Calculated properties

- CuAu-ordered Ga2SbAs (space group P-4m2), (110) in-plane biaxial strain of -0.8%: DFT-PBE (remark: without LO-TO splitting) maximum zone-center phonon frequency (no LO-TO splitting) 235 1/cm
- LiHV2O6 (space group R3), lattice parameters set to LiHNb2O6 values: AM05 calculated band-gap energy 2.39 eV
- Ba3SnTi2O9 (space group P4/mmm), 8 GPa: AM05 electron effective mass m* 0.61 m0
- In2AlPAs2 (space group Cm), +0.8% [010] uniaxial strain: PET-MAD-S 1.6 (machine-learned potential) V/N 25.6 Å^3/atom
- CdHgZnTe3 (space group Cm): MACE-MPA-0+D3(BJ) (machine-learned potential) formation energy from the elements -0.27 eV/atom
- WMoO6 (space group Imma), +1% [010] uniaxial strain: DFT-PBEsol V/N 14.0 Å^3/atom
- MgGeSSe (space group R3m): PET-OMat-S (machine-learned potential) wavenumber of the lowest-lying optical phonon at the Brillouin zone centre (negative if imaginary) 68.61 1/cm
- InScF6 (space group P-3m1): DFT-PBE electron effective mass m* 0.61 m0
- hexagonal ReB2, -1% [1-100] uniaxial strain: DFT-PBEsol V/N 9.0 Å^3/atom; vs measured: unstrained ReB2 (P63/mmc): volume = 9.08 Å³/atom (diffraction)
- In2Au2O3Se3 (space group C2): DFT-PBEsol average nearest-neighbor distance at the 2-coordinate Se site 2.407 Å
- Ta2WC3 (space group C2/m), +1.2% [010] uniaxial strain: PET-OMAD-S (machine-learned potential) V/N 10.8 Å^3/atom
- CuLi2F3 (space group Immm), 4.5 GPa: r2SCAN+D3(BJ) harmonic average of the effective mass of holes over crystal directions 2.567 m0
- In2GaAlP4 (space group P-4m2): B3PW91 calculated E_g^dir 2.440 eV
- Mg2Mn2N (space group P4/mmm): DFT (LDA) (remark: not the ground state) DOS near E_F (about ±0.2 eV) 0.793 states/eV per atom, spin polarisation of the electronic states near the Fermi level -29.53 %, largest local magnetic moment (spin contribution) 3.978 μB
- InGa5N6 (space group Cm), (001) in-plane biaxial strain of -1%: DFT-PBEsol harmonic average of the effective mass of holes over crystal directions 0.404 m0, E_strain 2.500 meV/atom, average in-plane stress (tensile positive) -3.216 GPa
- SrHfO3 (space group Imma): SevenNet-0 (machine-learned potential) V/N 13.9 Å^3/atom
- Nb7Co6 (space group R-3m), +2% biaxial (0001) strain at constant perpendicular cell length: DFT-PBEsol avg. NN distance r_NN 2.542 Å, shortest bond length from Nb to its first coordination sphere 2.509 Å, distance from niobium to the furthest atom in its first coordination sphere 3.176 Å
- tetragonal LaVO4 (space group I41/amd): DFT-PBE calculated E_g^dir 2.996 eV
- FeGa2Se4 (space group I-42m): PET-OMat-S (machine-learned potential) V/N 24.9 Å^3/atom
- YCrAsS (space group P4/nmm): DFT-PBEsol DOS near E_F (about ±0.2 eV) 0.259 states/eV per atom, largest local magnetic moment (spin contribution) 2.662 μB
- AlB3N4 (space group P3m1), +2% biaxial (11-20) strain at constant perpendicular cell length: hybrid DFT (HSE06) calculated E_g^dir 6.043 eV
- EuAl4 (space group I4/mmm): DFT-PBEsol (remark: doubtful) DOS near E_F (about ±0.2 eV) 0.410 states/eV per atom, spin polarisation of the electronic states near the Fermi level 31.62 %
- HgMnTe2 (space group Pmmm): DFT-PBE DOS near E_F (about ±0.4 eV) 0.349 states/eV per atom, largest local magnetic moment (spin contribution) 4.123 μB
- MnRuCo2Pt2Ni2 (space group P4/mmm), -3.6% biaxial (001) strain at constant perpendicular cell length: SevenNet-0 (machine-learned potential) (remark: doubtful: it relaxed to a cell whose proportions differ from the given one's by over 8%) E_strain 42.45 meV/atom, average in-plane stress (tensile positive) -16.85 GPa